First-principles data

When rhombohedral Bi2 Se2 Te1 (space group R3m) is calculated with PET-OMat-S+D3(BJ) (machine-learned potential), the mean atomic volume is 30.0 Å^3/atom. Experiment gives Bi2 Se2 Te1 (R-3m) a volume of 29.43 Å³/atom (diffraction).
When mixed-valence perovskite CsAuBr3 is calculated with GGA-PBEsol, the mean atomic volume is 33.0 Å^3/atom.
We ran PET-OMat-S (machine-learned potential) on orthorhombic Cd3 Ga2 In1 Zr10 (space group Fmm2) and found that its mean atomic volume is 21.7 Å^3/atom.
When rhombohedral Ir2 Pt1 Sc4 (space group R-3m) is calculated with PET-MAD-S 1.6 (machine-learned potential), the mean atomic volume is 18.8 Å^3/atom.
When monoclinic As5 Cu8 La4 P1 (space group C2) is calculated with r²SCAN (remark: doubtful: the cells may differ in a second way, such as a distortion that only some of them made, so their differences needn't come from the stated change), the mean atomic volume is 19.4 Å^3/atom.
We ran DFT-LDA on hexagonal Al5 Si1 (space group P-62m) and found that its mean atomic volume is 15.6 Å^3/atom.
We ran r²SCAN on orthorhombic Cu6 Ni2 Ru1 (space group Immm) and found that its mean atomic volume is 11.6 Å^3/atom.
We ran GGA-PBEsol on cubic Ag1 O6 Ra2 Re1 (space group Fm-3m) and found that its mean atomic volume is 15.2 Å^3/atom.
When monoclinic S4 Se2 Sn2 Ti1 (space group C2/m) is calculated with r2SCAN+D3(BJ), the mean atomic volume is 23.0 Å^3/atom.
We ran HISS on orthorhombic Al2 As3 In1 (space group Cmc21) and found that its mean atomic volume is 24.2 Å^3/atom.
When monoclinic Fe5 Pb1 (space group P2/m) is calculated with MACE-MPA-0 (machine-learned potential), the mean atomic volume is 13.7 Å^3/atom.
We ran GGA-PBEsol on HfO2 (space group C2/m) and found that its mean atomic volume is 14.2 Å^3/atom. In the lab, HfO2 (P21/c) shows a volume of 11.53 Å³/atom (diffraction).
We ran r2SCAN-L on trigonal Bi1 O6 Pb1 Sb1 (space group P312) and found that its mean atomic volume is 15.5 Å^3/atom.
We ran PET-OMat-S (machine-learned potential) on NaYTl2Cl6 (space group R-3) and found that its mean atomic volume is 30.8 Å^3/atom.
When rhombohedral Sb1 Si1 Te3 (space group R-3) is calculated with rVV10, the mean atomic volume is 33.3 Å^3/atom.
We ran GGA-PBEsol on K2PdS2 (space group Immm) and found that its mean atomic volume is 23.6 Å^3/atom.
We ran GGA-PBEsol on Na2LaReN4 (space group C2) and found that its mean atomic volume is 17.4 Å^3/atom.
When HfTiAuN (space group Cmcm) is calculated with r²SCAN, the mean atomic volume is 14.3 Å^3/atom.
We ran r²SCAN on monoclinic B1 Ba1 Cu1 Se3 (space group C2/m) and found that its mean atomic volume is 25.1 Å^3/atom.
When orthorhombic zinc telluride (ZnTe) (space group C222) is calculated with PBEsol+D3, the mean atomic volume is 25.0 Å^3/atom. As measured, ZnTe (F-43m) has a volume of 28.22 Å³/atom (diffraction).
We ran r2SCAN+SOC on cubic Ir1 Nb1 Ti1 V1 (space group F-43m) and found that its mean atomic volume is 14.9 Å^3/atom.
We ran GGA-PBEsol on orthorhombic Cu1 S1 Sb1 (space group Pnma) and found that its mean atomic volume is 21.8 Å^3/atom.
When trigonal Fe1 Ir2 (space group P-3m1) is calculated with GGA-PBEsol, the mean atomic volume is 13.2 Å^3/atom.
We ran DFT-LDA on cubic BST50 (BaSrTi2O6) (space group Fm-3m) and found that its mean atomic volume is 11.9 Å^3/atom.
When Cs2UBr6 (space group Fm-3m) is calculated with PET-OMat-S (machine-learned potential), the mean atomic volume is 41.8 Å^3/atom.
When TaW5Pt2 (space group P-4m2) is calculated with EAM (force field), the mean atomic volume is 16.8 Å^3/atom.
When FeSbS (space group P21/c) is calculated with MACE-MPA-0 (machine-learned potential), the mean atomic volume is 16.6 Å^3/atom. When FeSbS (P21/c) is measured, the volume is 16.63 Å³/atom (diffraction).
We ran r2SCAN+D3(BJ) on rhombohedral Ge1 Rh1 Te3 (space group R-3) and found that its mean atomic volume is 26.7 Å^3/atom.
We ran GGA-PBEsol on hexagonal Cu1 Sc6 Se1 Te1 (space group P-6) and found that its mean atomic volume is 20.2 Å^3/atom.
We ran PET-OMat-S (machine-learned potential) on tetragonal N1 Sb2 Sr4 (space group I4/mmm) and found that its mean atomic volume is 31.8 Å^3/atom.
We ran GGA-PBEsol on tetragonal nickel oxide (NiO) (space group P42/mmc) and found that its mean atomic volume is 9.6 Å^3/atom. When NiO (Fm-3m) is measured, the volume is 9.08 Å³/atom (diffraction).
We ran SevenNet-0 (machine-learned potential) on hexagonal Ca1 Si1 Zn1 (space group P63/mmc) and found that its mean atomic volume is 21.4 Å^3/atom.